Computed values

At the r2SCAN+D3(BJ) level, triclinic C12H10Cl2HgN2O4 (space group P-1) (at 0.5 gigapascals) shows a volume of 10.7 A^3/atom. Measurements on C12H10Cl2HgN2O4 (P-1) at ambient pressure find a volume of 11.63 Å³/atom (298 K, diffraction).
At the rSCAN level, trigonal InAlAs2 (space group P3m1) shows a volume of 25.5 A^3/atom.
According to PET-OMat-S+D3(BJ) (machine-learned potential), orthorhombic C2Cl4N3P (space group Cmcm) ((010) biaxial strain, ε = -1.5%) has a volume of 19.1 A^3/atom.
According to MACE-MPA-0 (machine-learned potential), tetragonal Nb8Ru3Cu5 (space group P4mm) has a volume of 15.6 A^3/atom.
According to rev-vdW-DF2, rhombohedral As4Te3 (space group R-3m) has a volume of 26.0 A^3/atom.
At the HSE level, monoclinic Y2GaAlN4 (space group C2/m) shows a volume of 11.6 A^3/atom.
At the MACE-MPA-0 (machine-learned potential) level, orthorhombic LaZrNO2 (space group I212121) shows a volume of 14.5 A^3/atom.
At the BEEF-vdW level, rhombohedral Rh (space group R-3m) shows a volume of 14.3 A^3/atom. In the lab, Rh (Fm-3m) shows a volume of 13.75 Å³/atom (diffraction).
At the HSE06+D3 level, orthorhombic C5H7Br2N5 (space group Pnma) shows a volume of 11.8 A^3/atom.
According to r2SCAN+SOC, tetragonal Ba2IrHgN (space group P4/mmm) has a volume of 25.9 A^3/atom.
At the r²SCAN level, tetragonal MgGa6Al (space group P4/mmm) (at 7.5 gigapascals) shows a volume of 15.8 A^3/atom.
According to GGA-PBEsol, Lu8O8H7F (space group R3m) (at 15 GPa) has a volume of 10.6 A^3/atom.
At the PET-OMat-S (machine-learned potential) level, tetragonal Ta4Pd (space group I4/m) (at 5 gigapascals) shows a volume of 17.2 A^3/atom.
According to r²SCAN, rhombohedral Cd7S5SeTe (space group R3m) has a volume of 21.8 A^3/atom.
According to HSE06+D3, triclinic C4H10Se (space group P1) ((010) biaxial strain, ε = +1%) has a volume of 9.7 A^3/atom.
At the MACE-MPA-0 (machine-learned potential) level, orthorhombic CrRhNi6 (space group Fmmm) shows a volume of 11.6 A^3/atom.
At the PBEsol+U level, orthorhombic Ti4Si3O (space group Cmmm) shows a volume of 15.0 A^3/atom.
According to r²SCAN, tetragonal CrAu6In (space group P4/mmm) (↑↓↑↓ spin stacking of (100) planes) has a volume of 17.8 A^3/atom.
At the MACE-MPA-0 (machine-learned potential) level, tetragonal Cu9Ni2Au (space group P4/mmm) shows a volume of 12.4 A^3/atom.
According to GGA-PBEsol, cubic Sr3WO6 (space group Fm-3m) has a volume of 15.2 A^3/atom.
According to r²SCAN, monoclinic Si2GeC3 (space group Cm) ((100) biaxial strain, ε = +1.6%) has a volume of 11.2 A^3/atom.
According to PET-MAD-S 1.6 (machine-learned potential), rhombohedral Zn2SSe (space group R3m) (at 4.5 gigapascals) has a volume of 19.9 A^3/atom.
At the PET-OMat-S (machine-learned potential) level, tetragonal Ca2SnPbAsP (space group P4mm) ((001) biaxial strain, ε = +1%) shows a volume of 28.4 A^3/atom.
At the r²SCAN level, tetragonal PbSnTe2 (space group P4/mmm) ((001) biaxial strain, ε = -2.25%) shows a volume of 32.2 A^3/atom.